[GGA-PBEsol] tetragonal La11Au12Bi16Sb in P-4: B0 = 74 GPa
[r²SCAN] monoclinic Ag2CdSiSe2S2(201) surface in C2: surface formation energy = 0.39 J/m²
[r²SCAN] monoclinic CuHg2InSe4 in Cm: density = 6.90 g/cm^3, ΔE vs. competing phases = 24 meV atom⁻¹, cohesive energy of the solid = 2.55 eV/atom
[PBE0] rhombohedral LiMg2IO6 in R3: PBE0 band gap = 5.69 eV
[r²SCAN] HfTi4N5 in I4/m: shear modulus G = 181 GPa, Young's modulus (Y) = 449 GPa [experimental value: Ti0.8Hf0.2N (alloy, Fm-3m): Young's modulus = 447 GPa (film, Berkovich nanoindentation)]
[r²SCAN+rVV10] tetragonal Y4HfN5 in I4/m: mean atomic volume = 13.8 Å³ per atom
[LDA] Co3Al2Si in P4/mmm, compare: elements: V0 (LDA) = 10.65 Å³ per atom, E_form calculated within the LDA = -0.679 eV/atom, largest atomic magnetic moment in the local density approximation = 0.31 μB
[HSE] monoclinic magnesium aluminum oxide (MgAl2O4) in P21/c: calculated VBM–CBM gap = 5.71 eV